magnesium orthosilicate (Cmc21) by DFT-r2SCAN -> volume 8.7 A^3/atom; vs expt.: Mg2SiO4 (Pnma): volume = 10.34 Å³/atom (diffraction)
Al(SO4)F (C2/c) by DFT-r2SCAN -> volume 10.9 A^3/atom
Mn (I-43m) by DFT-r2SCAN -> volume 14.3 A^3/atom; vs expt.: volume = 12.21 Å³/atom (298 K, diffraction)
La(SeO4)F (C2/m) by DFT-r2SCAN -> volume 17.1 A^3/atom
sodium metathioborate (R-3c) by DFT-r2SCAN -> volume 20.5 A^3/atom; vs expt.: volume = 20.65 Å³/atom (diffraction)
Mg2Al2Se3S2 (P-3m1) by r2SCAN+rVV10 -> volume 22.0 A^3/atom
Ba2Mg3F10 (C2/m) by DFT-r2SCAN -> volume 13.2 A^3/atom
Cu2NiO4 (C2/c) by r2SCAN+U -> volume 9.7 A^3/atom
Ti4GaC3 MAX phase by DFT-r2SCAN -> volume 11.9 A^3/atom
Ag2Te2O7 (Imma) by DFT-r2SCAN -> volume 12.9 A^3/atom
double perovskite LiLa2SbO6 by DFT-r2SCAN -> volume 12.9 A^3/atom; vs expt.: volume = 12.81 Å³/atom (diffraction)
silver bismuth sulfide (R-3m) by DFT-r2SCAN -> volume 22.2 A^3/atom; vs expt.: AgBiS2 (P-3m1): volume = 22.79 Å³/atom (diffraction)
tetragonal MnV2O4 (I41/a) by r2SCAN+U -> volume 11.1 A^3/atom; vs expt.: MnV2O4 (Fd-3m): volume = 11.04 Å³/atom (diffraction)
Tl2Pb(SeO4)2 (R-3m) by r2SCAN+rVV10 -> volume 16.0 A^3/atom
Tl3SbS3 (R3m) by r2SCAN+rVV10 -> volume 27.6 A^3/atom
rutile manganese dioxide by r2SCAN+U -> volume 9.2 A^3/atom; vs expt.: volume = 9.25 Å³/atom (diffraction)